r2SCAN+D3(BJ) gives Cs3 Rb1 Te2 (space group P-4m2) (+0.75% biaxial strain in the (001) plane) a volume of 57.2 Å3/atom.

LDA gives φ-AgIn2 (space group I4/mcm) (-4.5% biaxial strain in the (110) plane) a volume of 20.2 Å3/atom. Measurements on unstrained AgIn2 (I4/mcm) find a volume of 22.17 Å³/atom (diffraction).

mBEEF predicts that KNi2Se2 (space group I4/mmm) has a volume of 20.2 Å3/atom. In experiments on it, the volume is 20.49 Å³/atom (diffraction).

HSEsol gives NbPt2 (space group I4/mmm) a volume of 15.7 Å3/atom. Measurements on NbPt2 (Immm) find a volume of 15.60 Å³/atom (diffraction).

HSE predicts that SrAg3Ga2 (space group P6/mmm) has a volume of 21.3 Å3/atom.

GGA-PBEsol predicts that Al1 C1 Ti3 (space group Pm-3m) (+1.2% biaxial strain in the (001) plane) has a volume of 14.5 Å3/atom.

HISS predicts that LaNiO4 (space group P-1) (+1% uniaxial strain along [001]) has a volume of 12.8 Å3/atom.

HSE gives Si2CN4 (space group Aea2) (-1.2% uniaxial strain along [100]) a volume of 13.1 Å3/atom.

r²SCAN predicts that Ti2Ag (space group I4/mmm) has a volume of 17.1 Å3/atom.

SevenNet-l3i5 (machine-learned potential) gives Ta1 W5 (space group Cmmm) (-3.6% uniaxial strain along [001]) a volume of 16.2 Å3/atom.

optB86b-vdW gives Cu1 In1 Mg1 Sn1 (space group P3m1) a volume of 22.2 Å3/atom.

r²SCAN predicts that Lu3 S8 Sc1 (space group P1) has a volume of 21.1 Å3/atom.

LDA gives As3 P1 Si2 Zn2 (space group C2) (+2% biaxial strain in the (001) plane) a volume of 20.6 Å3/atom.

GGA-PBEsol gives CrB-type yttrium monosilicide (space group Cmcm) (+1.6% uniaxial strain along [100]) a volume of 21.2 Å3/atom.

GGA-PBEsol predicts that Ca1 Si1 Sr1 (space group P4_2/mmc) has a volume of 32.9 Å3/atom. Measurements on Ca1 Si1 Sr1 (Pnma) find a volume of 30.63 Å³/atom (diffraction).

GGA-PBEsol predicts that SrCuSi (space group P63/mmc) has a volume of 22.0 Å3/atom.